Compound; Space group; Case; Method; Remark; Result; measured
GeSn3O4; -; ultrathin sheet; BLYP+SOC; doubtful; VBM depth below vacuum 5.01 eV; -
NbTi2HfSi8; Amm2, #38; -; LDA; doubtful: it includes the strain energy of another functional's geometry; enthalpy of formation -0.62 eV/atom; -
In2Cu2Se3S; C2, #5; -; SevenNet-l3i5+D3(BJ) (machine-learned potential); -; volume 23.5 Å3/atom; -
Ru2GdKS6; P4/mmm, #123; -; PBE; -; "lattice parameter a 4.694 Å; lattice parameter c 9.225 Å; volumetric mass density 4.826 g cm⁻³; average nearest-neighbor distance ⟨dNN⟩ 2.490 Å"; -
Li6PBi; P-6m2; +0.75% biaxial strain in the (0001) plane; PET-OMAD-S (machine-learned potential); -; volume 17.7 Å3/atom; -
BiSbSe3; R3m, #160; -; PBE+D3(BJ); -; "lattice parameter a 4.085 Å; lattice parameter c 28.24 Å; volumetric mass density 6.928 g cm⁻³; average nearest-neighbor distance ⟨dNN⟩ 2.865 Å; minimum first-shell coordination distance d_min of Bi 2.857 Å; longest center-to-vertex distance in the Bi coordination polyhedron 3.057 Å"; -
Mo2WTaP4; Pmm2, #25; -; PBEsol; -; volume 14.5 Å3/atom; -
BiTiSc2O6; R3, #146; -; PBE; -; magnetic moment 0.08 μB per atom; -
Pb4SeTe3; P4/mmm, #123; -; PBEsol; -; "elastic constant C33 124.8 GPa; elastic constant C44 14.94 GPa; Poisson's ratio from the Hill-averaged bulk and shear moduli 0.254; vL (polycrystal) 3.163 km/s; polycrystalline shear wave velocity 1.817 km/s; θD from elastic constants 188.8 K"; -
NiHfGeSi; Pmn2_1, #31; biaxial ε∥ = +1.2%, (010) plane; SevenNet-0 (machine-learned potential); doubtful: it relaxed to a cell whose proportions differ from the given one's by over 8%; volume 15.9 Å3/atom; -
nitinol; P4/mmm, #123; -; MEAM (force field); -; volume 13.1 Å3/atom; TiNi (P21/m): volume = 13.64 Å³/atom (diffraction)
Pb6C5Ge; R3; -; r²SCAN+rVV10; -; calculated bandgap energy 0.00 eV; -
Ba3GeO5; I4/mcm, #140; biaxial ε∥ = +1.5%, (001) plane; PBE; -; "strain-induced change in total energy 1.955 meV atom⁻¹; average of the two in-plane principal stresses (tension taken as positive) 1.240 GPa"; -
AlInCuCo; P4mm, #99; -; r2SCAN; -; calculated bandgap energy 0.00 eV; -
Al3YO6; R3, #146; -; TPSS; doubtful: it includes the strain energy of another functional's geometry; enthalpy of formation -3.19 eV/atom; -
P2Se; I4_1/amd, #141; -; PET-OMAD-S (machine-learned potential); -; bulk modulus B0 88 GPa; -
CuIrAs2I2; P2_1/c, #14; at 2 GPa; LDA; -; volume 20.3 Å3/atom; -
Al3As2Sb; I-4m2, #119; +0.75% strain applied along the [001] axis; PBE+D3(BJ); -; hole effective mass mh* harmonically averaged over directions 0.211 m_0; -
CuZn2O3; I-4m2; -; MACE-MPA-0 (machine-learned potential); -; enthalpy of formation -1.19 eV/atom; -
ZnCdSe2; P-4m2, #115; -; LDA; -; relative energy vs. the R3m polymorph -12.14 meV atom⁻¹; -
HfCoSi; F-43m; on the lattice of VCoSi; r2SCAN; -; "D(E) averaged from about 0.2 eV below to about 0.2 eV above EF 0.950 states/eV per atom; average electron speed at the Fermi level 2.150 10⁵ m/s; spin polarisation in the vicinity of the Fermi level -44.27 %; largest local spin magnetic moment μ_spin 0.436 μ_B"; -
In2GaN3; Cm; -1.2% uniaxial strain along [001]; PBE; -; "lattice parameter a 12.80 Å; b lattice parameter 3.457 Å; lattice parameter c 8.107 Å; volumetric mass density 6.533 g cm⁻³; average nearest-neighbor distance ⟨dNN⟩ 2.053 Å; minimum first-shell coordination distance d_min of Ga 1.958 Å"; -
Ni2Ge; P63/mmc; -; PBEsol; -; D(E) averaged from about 0.2 eV below to about 0.2 eV above EF 0.596 states/eV per atom; -
PAsO4; Pnma, #62; -; r²SCAN+rVV10; -; calculated lowest direct band-gap energy E_dir 5.527 eV; -
CdZnSeTe; P3m1; +1% biaxial strain in the (0001) plane; PBEsol; -; volume 28.4 Å3/atom; -
CdMg3Te4; P-43m, #215; -; revPBE+D3(BJ); -; volume 32.9 Å3/atom; -
MoTaHfC3; C2/m, #12; -; r2SCAN; doubtful: it includes the strain energy of another functional's geometry; enthalpy of formation -0.63 eV/atom; -
Sn3TiS8; R-3m, #166; -; r2SCAN; -; volume 22.9 Å3/atom; -
Mo3W2N5; P-6m2, #187; +2.4% uniaxial deformation along [0001], cell otherwise fixed; r²SCAN+rVV10; doubtful: it includes the strain energy of another functional's geometry; strain-induced change in total energy 22.54 meV atom⁻¹; -
CrCsP2Se7; C2, #5; at 2 GPa; r2SCAN; -; magnetic moment 0.27 μB per atom; -
GeSi2N4; Pm, #6; biaxial ε∥ = -3%, (100) plane; GFN1-xTB (tight binding); -; calculated bandgap energy 4.00 eV; -
zinc-blende BP; F-43m; -; LDA; -; bulk modulus B0 176 GPa; bulk modulus = 175 GPa (polycrystal, 298 K)